DFT results

formula  symmetry  method  remark  result  observed
rhombohedral SnHg3SeTe3  R3m, #160  PET-OMAD-S (machine-learned potential)  -  E_f -0.1 eV atom⁻¹  -
tetragonal LuTaO4 (lutetium orthotantalate)  I4_1/a, #88  r2SCAN meta-GGA  -  min. optical phonon freq. at Γ (imag. as negative) 80.63 cm-1; average high-frequency dielectric constant 4.370; long-wavelength refractive index n_∞ averaged over polarisation directions 2.090; Δn (n_e − n_o) -0.059  LuTaO4 (M'-type fergusonite, P2/a, P2/c): electronic permittivity 4.18 (ceramic, 300 K, infrared reflectivity fit)
hexagonal KAlSi  P-6m2, #187  DFT-LDA  doubtful: the gap is so narrow that the bands may be inverted  effective mass of electrons 0.29 m₀  -
Pb4CdSTe4  R3m  PET-OMAD-S (machine-learned potential)  -  atomic volume 30 A^3/atom  -